MgHg5Se4Te2 (P31m) was studied in PBEsol, where its G_VRH equals 13.11 GPa, its Young's modulus (Voigt–Reuss–Hill average) equals 35.92 GPa, its elastic stiffness constant C11 equals 63.94 GPa, its elastic stiffness constant C12 equals 40.24 GPa, its elastic stiffness constant C13 equals 32.54 GPa and its elastic stiffness constant C33 equals 76.73 GPa.
ordered Cd0.2Mg0.4Zn0.4S0.2Te0.8 (Cm) was studied in r2SCAN+rVV10, where its formation energy equals -0.8 eV per atom.
Within HSE06, Ag2Ba2SeTeF2 (P4mm) is found to have a formation energy of -2.2 eV per atom.
2H-aluminium nitride (shear strain of +2.25% between the [0001] and [1-100] directions) was studied in PBE0, where its calculated bandgap energy equals 6.5 eV. Measurements on unstrained AlN (wurtzite, P63mc) find a band gap of 6.02 eV (298 K).
alpha-TeO2 (P41212) (-1.2% uniaxial strain along [100]) was studied in r2SCAN (remark: without LO-TO splitting), where its highest Γ-point phonon frequency equals 780 cm⁻¹. Experiment gives unstrained TeO2 (alpha-TeO2 tetragonal, P41212) a highest zone-centre phonon of 784 cm⁻¹ (single crystal, polarized Raman).
Within SCAN, Ag2RhBa (R3m) is found to have a DOS within ~0.2 eV of EF of 0.428 states/eV per atom and an average vF of 6.262 10⁵ m/s.
Within vdW-DF3-opt2, Au2SiSe3 (Cmc21) (remark: doubtful: it relaxed to a cell whose proportions differ from the given one's by over 8%) is found to have a formation energy of -0.1 eV per atom.
Within PBEsol, Mo5Ti3 (C2) (remark: without LO-TO splitting) is found to have a highest Γ-point phonon frequency of 282 cm⁻¹.
OsBeGe (I4mm) was studied in r2SCAN, where its CBM effective mass equals 0.47 m₀.
tungstia (WO3) (Pm-3m) (+1.2% (111) biaxial strain) was studied in r2SCAN, where its energy relative to the unstrained structure equals 3.934 meV/atom and its mean in-plane normal stress in the tension-positive convention equals 3.828 GPa.
Within PBEsol, Pd5Mg (Cmmm) is found to have a formation energy of -0.3 eV per atom.
Within rMS-RPBEl, Cs2La2SSe3 (P3m1) (+1.5% biaxial strain in the (0001) plane, other dimensions held) is found to have an energy relative to the unstrained structure of 3.497 meV/atom and a mean in-plane normal stress in the tension-positive convention of 1.073 GPa.
Cu2HgSnSeTe3 (Cm) was studied in PBEsol, where its calculated bandgap energy equals 0.0 eV.
Within HSE06, A15 AuV3 (-2.4% (001) biaxial strain) is found to have a volume of 13 Å³/atom. Experiment gives unstrained AuV3 (Pm-3m) a volume of 15.57 Å³/atom (diffraction).
AgCsS (P63/mmc) was studied in r2SCAN, where its volume equals 30 Å³/atom.
Within HSE06, CdInSb (P63mc) is found to have a formation energy of 0.0 eV per atom.